Computed values

## Er2RhSi3 [Fddd]
r²SCAN results
remark: 4f levels left out
calculated bandgap energy: 0.00 eV

## bismuth orthotantalate [Pnna]
HSE results
calculated bandgap energy: 4.54 eV
measured: BiTaO4 (P-1): band gap 2.77 eV (powder, UV-visible diffuse reflectance)

## InBS₃ [R3̄c]
HSE06 with spin-orbit coupling results
calculated bandgap energy: 1.50 eV

## beryllium silicon nitride [Pca2₁]
HSE results
calculated bandgap energy: 5.76 eV

## scheelite-type HfSiO4 [I41/a], start: r²SCAN
GW (G0W0@r2SCAN) results
calculated bandgap energy: 7.55 eV
measured: HfSiO4 (amorphous): band gap 6.0 eV

## wurtzite beryllium selenide [P6₃mc], start: r²SCAN
GW (G0W0@r2SCAN) results
calculated bandgap energy: 4.84 eV
measured: BeSe (adamantine, F-43m): band gap 4.3 eV (300 K)

## ZrGe₈Si₃Se₂₄ [P1]
HSE results
calculated bandgap energy: 2.26 eV

## TiAuAl2 [P4/mmm]
r²SCAN results
calculated bandgap energy: 0.00 eV

## Tl₂TiO₃ [P2₁/m]
r²SCAN results
calculated bandgap energy: 1.76 eV

## LiZn₅Ni₂₄O₃₀ [C2/m]
r2SCAN+U results
calculated bandgap energy: 0.00 eV

## Bi₄W₃O₁₅ [Ima2]
r²SCAN results
calculated bandgap energy: 2.49 eV

## Ca₇Sn₃O₂ [Cmmm]
HSE results
calculated bandgap energy: 0.00 eV

## bismuth orthoarsenate [C2/c]
DD-RSH-CAM with spin-orbit coupling results
calculated bandgap energy: 4.37 eV

## tellurium(VI) fluoride [R3̄]
DD-r2SCANH with spin-orbit coupling results
calculated bandgap energy: 11.59 eV

## SrMgTe2 [Pnma]
r2SCAN+rVV10 results
calculated bandgap energy: 1.72 eV

## Pt₉As₈ [Fm3̄m]
r2SCAN+rVV10 results
calculated bandgap energy: 0.00 eV